Computed values

1. Ni$_3$Cu$_2$Na$_3$O$_{10}$ (space group C2/m): r²SCAN+U (remark: the magnetic order is undecided) maximum atomic magnetic moment μ$_{max}$ 1.00 μ_B, magnetization 0.00 T, energy by which FM order is favored over the best competing order -1 meV per magnetic atom
2. Sn$_3$InIr (space group P3$_1$21): DFT (PBE) ΔH$_f$ -0.2 eV atom⁻¹
3. Ba2EuI5Br (space group P1): DFT (PBE) ΔH$_f$ -1.8 eV atom⁻¹
4. MnMgNa$_2$Se$_4$ (space group C2/m): r2SCAN meta-GGA net spin moment 0.4 μB/atom
5. GdPbNaCl$_6$ (space group P$\bar{1}$): r2SCAN meta-GGA net spin moment 0.8 μB/atom
6. cubic Laves phase W$_2$Zr: r2SCAN meta-GGA bulk elastic modulus 222 GPa
7. Ti$_2$Ca$_3$O$_7$ (space group I4/mmm): HSE06 hybrid DFT theoretical E$_g$^dir 3.86 eV [expt.: Ti2Ca3O7 (Cmc21): band gap = 3.94 eV (single crystal, 300 K, optical absorption)]
8. 2H-AuAlO2 (space group P63/mmc): r²SCANh net spin moment 0.0 μB/atom
9. ZrCu4Ag (space group F-43m): the RPA on formation and cohesion (on PBEsol's orbitals) RPA atomization energy per atom 3.76 eV atom⁻¹
10. RhPt$_2$O$_4$ (space group P4$_2$/mmc): r2SCAN meta-GGA theoretical density 10.69 g/cm^3, E$_{coh}$ per atom 4.64 eV atom⁻¹, density of states at the Fermi energy 0.571 per eV per atom
11. BiSrF$_6$ (space group Cmme): DFT (PBEsol) cell volume per atom 15 Å3/atom
12. Mo2I3Cl3 (space group Cc): r2SCAN meta-GGA net spin moment 0.0 μB/atom
13. Li2Mn3CuP3 (space group Pmmn): r2SCAN meta-GGA maximum atomic magnetic moment μ$_{max}$ 3.78 μ_B, magnetization 0.00 T, energy by which FM order is favored over the best competing order -505 meV per magnetic atom
14. Sn$_2$AuRh (space group P$\bar{3}$m1): r2SCAN meta-GGA shear modulus 37 GPa, Young's modulus 102 GPa
15. AlCmO$_3$ (space group R$\bar{3}$c): r2SCAN meta-GGA cell volume per atom 11 Å3/atom
16. Ca3Gd2Pb3 (space group P63/mcm): r²SCAN+rVV10 maximum atomic magnetic moment μ$_{max}$ 7.32 μ_B, magnetization 0.00 T, modulus of the electron spin polarization P(E$_F$) 0.0 %, energy by which FM order is favored over the best competing order -30 meV per magnetic atom
17. PtNi$_4$SrSb$_3$ (space group Amm2): r2SCAN meta-GGA cell volume per atom 18 Å3/atom
18. tetragonal potassium copper fluoride (space group I4/mcm): r2SCAN meta-GGA transport spin polarization for the optimal current direction 0.0 %, largest altermagnetic band splitting 0.00 eV, mean altermagnetic spin-splitting energy ⟨ΔE⟩ 0.000 eV, energy of the lowest non-altermagnetic order relative to the lowest altermagnetic order -30.9 meV per magnetic atom
19. WCrF$_6$ (space group R3): r²SCAN+U (remark: the magnetic order is undecided) maximum atomic magnetic moment μ$_{max}$ 2.45 μ_B, magnetization 0.62 T, energy by which FM order is favored over the best competing order 0.0 meV per magnetic atom
20. Zr5Ta2B13 (space group P-6m2): DFT (PBE) theoretical density 7.67 g/cm^3, energy relative to the most stable decomposition products 53 meV/atom, E$_{coh}$ per atom 7.32 eV atom⁻¹, density of states at the Fermi energy 0.13 per eV per atom
21. aluminum chloride (space group C2/m): r²SCAN+D4 net spin moment 0.0 μB/atom
22. KCo2F7 (space group C2/m): r²SCAN+U cell volume per atom 12 Å3/atom
23. TcWNa$_2$O$_6$ (space group P2$_1$/c): r²SCAN+rVV10 ΔH$_f$ -2.2 eV atom⁻¹
24. Sr$_2$CsBrCl$_4$ (space group I4/mcm): r²SCAN+rVV10 theoretical density 3.56 g/cm^3, energy relative to the most stable decomposition products 44 meV/atom, E$_{coh}$ per atom 4.10 eV atom⁻¹
25. samarium orthoferrite (space group R3c): r²SCAN, at 0 K, by one route spontaneous polarization 37.4 μC/cm²
26. Sn$_2$NaRb (space group P2$_1$/c): HSE06 hybrid DFT theoretical bandgap 1.1 eV
27. Co$_6$Mn$_2$H (space group Fm$\bar{3}$m): r2SCAN meta-GGA maximum atomic magnetic moment μ$_{max}$ 3.55 μ_B, magnetization 2.15 T, modulus of the electron spin polarization P(E$_F$) 48 %, energy by which FM order is favored over the best competing order 83 meV per magnetic atom
28. SrBaOSe (space group P4/nmm): HSE06 hybrid DFT theoretical bandgap 3.0 eV
29. LaCuO3 (space group R-3c): r2SCAN meta-GGA maximum atomic magnetic moment μ$_{max}$ 0.71 μ_B, magnetization 0.00 T, energy by which FM order is favored over the best competing order -89.8 meV per magnetic atom
30. MgTaNb (space group P4/nmm): r2SCAN meta-GGA cell volume per atom 19 Å3/atom
31. CsTmZnSe3 (space group Cmcm): r2SCAN meta-GGA (remark: 4f moments left out) net spin moment 0.0 μB/atom
32. FeBaGe$_2$O$_6$ (space group C2/c), element: Fe: PET-OMat, harmonic, on a structure that the potential relaxed and DFT didn't lowest Γ-point optical phonon frequency from a machine-learned potential (negative if imaginary) -45 1/cm, MLIP highest zone-center phonon frequency without the non-analytical correction 764 1/cm, MLIP-predicted frequency of the softest cell-doubling mode (negative for an unstable mode) -37 1/cm, largest imaginary phonon frequency from a machine-learning potential (given as negative, 0 if none) -45 1/cm, maximum phonon frequency (machine-learning potential) 815 1/cm